Simulation summary

compound  space group  system  experiment  functional  remark  calculated band-gap energy [eV]
Ba2NF  R-3m  +1.6% biaxial strain in the (0001) plane  -  HSE06  -  1.8
HfGe  Pnma  -  band gap = 0 eV (metallic, no gap)  WC  -  0.0
Ag2GeTe3  Imm2  -  Ag2GeTe3 (phase not stated): band gap = 0.25 eV (thermal gap, transport)  HISS  -  0.0
NaNO3  Pmmn  -  -  PBEsol  -  2.7
silver(I) sulfide  C2/m  -  Ag2S (P21/c): band gap = 0.9 eV (300 K)  HSE06+D3(BJ)  -  0.0
SFWO  Fm-3m  -  -  r2SCAN  -  0.0
Ti2Ru  Cmcm  -  -  HISS  -  0.0
H2Hg2O3  P-3m1  fixed H2Cd2O3 cell  -  BEEF-vdW  -  0.0
ordered Cd0.2Zn0.8Se  R3m  -  Cd0.2Zn0.8Se (alloy, zincblende, F-43m): band gap = 2.37 eV (film, 300 K, spectroscopic ellipsometry)  LDA  -  0.6
Ti2VSi2  P4/mbm  -  -  HISS  -  0.0
ordered Si0.5Ge0.125Sn0.375  Pmm2  biaxial ε_∥ = -0.8%, (010) plane  -  rVV10  -  0.0
Cu2Al2SO3  Pm  -  -  HSE06  -  1.2
In4Co4BiSb3  P-43m  -  -  r²SCAN+SOC  -  0.0
ZrTeH2  R-3m  -  -  TM  doubtful: the gap is so narrow that the bands may be crossed or inverted  0.1
IrRhPt4Al4  C2/m  -  -  rev-vdW-DF2  -  0.0
InCdF3  Pm-3m  on the lattice of InZnF3  -  evGW@r²SCAN  -  5.4